At the DFT (PBE) level, the (001) surface of Na$_4$IrO$_4$ (I4/m) (4.8 Å film) shows an ionisation energy of 3.55 eV.
At the r2SCAN meta-GGA level, the (11-20) surface of HgCd2S2Se (P3m1) (4.3 Å film) shows an ionisation energy of 6.01 eV.
At the r2SCAN meta-GGA level, the (0001) surface of α-Al$_2$O$_3$ (8.7 Å film) shows an ionisation energy of 6.88 eV.
At the DFT (PBEsol) level, the (110) surface of chalcopyrite CdSnAs2 (I-42d) (8.7 Å film) shows an ionisation energy of 4.94 eV.
According to PBE+D3(BJ), the (11$\bar{2}$0) surface of ordered In$_{0.6}$Al$_{0.4}$As$_{0.2}$Sb$_{0.8}$ (R3m) (6.7 Å film) has an ionisation energy of 4.76 eV.
According to DFT (PBE), the (11$\bar{2}$0) surface of CdSiN$_2$ (R3m) (4.8 Å film) has an ionisation energy of 5.12 eV.
At the DFT (PBE) level, a film, in (001) orientation, of BaLa$_2$HfO$_6$ (about 9 Å thick (on the ordered crystal's own axes)) shows an ionisation energy of 3.97 eV.
At the DFT (PBE) level, the (11$\bar{2}$0) surface of layered hexagonal AlN (9.9 Å film) shows an ionisation energy of 4.77 eV. As measured, AlN (P63mc) has an ionisation energy of 9.5 eV (air-exposed epitaxial film, unchanged after sputter and anneal, synchrotron ARUPS).
According to DFT (PBE), the (11$\bar{2}$0) surface of ordered Mg$_{0.5}$Zn$_{0.5}$O (R$\bar{3}$m) (9.1 Å film) has an ionisation energy of 4.87 eV.
According to HSE06@PBE, the (010) surface of ordered LiTa$_{0.5}$Nb$_{0.5}$O$_3$ (Amm2) (13.1 Å film) has an ionisation energy of 8.88 eV.
At the PBE+D3(BJ) level, a sheet of Bi2Sb4Se6Te3 (C2/m) (2 layers) shows an ionisation energy of 5.20 eV.
According to DFT (PBE), the (11-20) surface of Na3LiS4 (P-6m2) (10.8 Å film) has an ionisation energy of 4.20 eV.
At the DFT (PBEsol) level, the (100) surface of ordered In$_{0.5}$Ga$_{0.5}$Sb (Pmn2$_1$) (4.5 Å film) shows an ionisation energy of 4.86 eV.
According to PBE+D2, an ultrathin sheet of rhombohedral MoS$_2$ (1 layer) has an ionisation energy of 5.91 eV. Experiment gives MoS2 (2H monolayer, P63/mmc) an ionisation energy of 6.02 eV (monolayer, UPS).
According to DFT (PBEsol), a film, in (10$\bar{1}$0) orientation, of GaAl$_5$N$_6$ (about 9 Å thick ({11-20} on the underlying hexagonal axes), with In for the outermost Al) has an ionisation energy of 5.20 eV.
According to PBE+D4, the (001) surface of rock-salt KF (16.3 Å film) has an ionisation energy of 5.91 eV. In the lab, KF (Fm-3m) shows an ionisation energy of 10.44 eV (photoelectric threshold).